{"formula": "Mn2Zr2CGe2", "sg": "I4/mmm", "xc": "GGA-PBEsol", "magnetic moment [μB/atom]": 0.30}
{"formula": "ZrPtIn", "sg": "No. 189", "xc": "MACE-MPA-0 (machine-learned potential)", "bulk modulus B0 [GPa]": 129}
{"formula": "CsGeTaS5", "sg": "No. 2", "case": "at 3 GPa", "xc": "GGA-PBEsol", "harmonic mean of the directional hole effective masses [m0]": 0.461}
{"formula": "Ca3SeTe2", "sg": "No. 164", "xc": "r²SCAN", "Debye temperature from elastic wave velocities [K]": 279.4}
{"formula": "AgAlGeS4", "sg": "No. 82", "case": "-2% uniaxial strain along [001]", "xc": "PET-OMAD-S+D3(BJ) (machine-learned potential)", "strain energy [meV per atom]": 0.703, "uniaxial stress (+ tensile, − compressive) [GPa]": -0.523}
{"formula": "SrO2", "sg": "I4/mmm", "case": "at 6 GPa", "xc": "HSE", "atomic volume [A^3/atom]": 13.2, "experiment": "SrO2 (I4/mmm) at ambient pressure: volume = 13.76 Å³/atom (diffraction)"}
{"formula": "ZrNbCu2Sn4", "sg": "No. 8", "xc": "GGA-PBEsol", "atomic volume [A^3/atom]": 18.9}
{"formula": "TiCoIrAl", "sg": "No. 93", "xc": "PBEsol+SOC", "magnetic moment [μB/atom]": 0.24}